Computed values

[GGA-PBEsol] Mg4P6N12S (space group I-43m): lowest optical phonon at the zone centre (negative if imaginary) = 164.7 cm⁻¹
[MACE-MPA-0+D3(BJ) (machine-learned potential)] α-zinc diphosphide, sheared by +4.5% between the [001] and [100] axes: energy relative to the unstrained cell = 3.722 meV/atom, shear stress = 1.364 GPa
[PET-OMAD-S+D3(BJ) (machine-learned potential)] BiYNa2Te4 (space group P2/m): energy of formation = -0.9 eV per atom
[r²SCAN] Sb3AlNAs3 (space group Cm) (remark: doubtful: it relaxed to a cell whose proportions differ from the given one's by over 8%): lowest optical phonon at the zone centre (negative if imaginary) = 29.35 cm⁻¹
[r²SCAN] Nb2HfCaB8 (space group Immm): energy of formation = -0.7 eV per atom
[r²SCAN] TaTiCN (space group P31m): energy of formation = -0.8 eV per atom
[SCAN] Ti3TaSi2 (space group Cmmm) (remark: doubtful: it includes the strain energy of another functional's geometry): energy of formation = -0.5 eV per atom
[HSE] LiIO3 (space group P63), +0.8% biaxial strain in the (0001) plane: computed band gap = 5.1 eV [experimental value: unstrained LiIO3 (P63): band gap = 4.37 eV (room-temperature experimental gap)]
[r²SCAN] SnV (space group I4/mmm): volume = 19 Å³ per atom
[r2SCAN+D4] GaZn2SrSi (space group I4mm), +0.8% uniaxial strain parallel to [100]: density of states within about 0.2 eV of the Fermi level = 0.233 states/eV per atom, energy relative to the unstrained cell = 0.396 meV/atom, uniaxial stress, positive in tension = 0.887 GPa
[DFT-LDA] Au2CuAl (space group Cmmm), on the lattice of Pd2CuAl: density of states within about 0.2 eV of the Fermi level = 0.253 states/eV per atom, mean Fermi velocity = 10.93 10⁵ m/s
[HSE] Ba5Ga (space group P4/mmm): volume = 56 Å³ per atom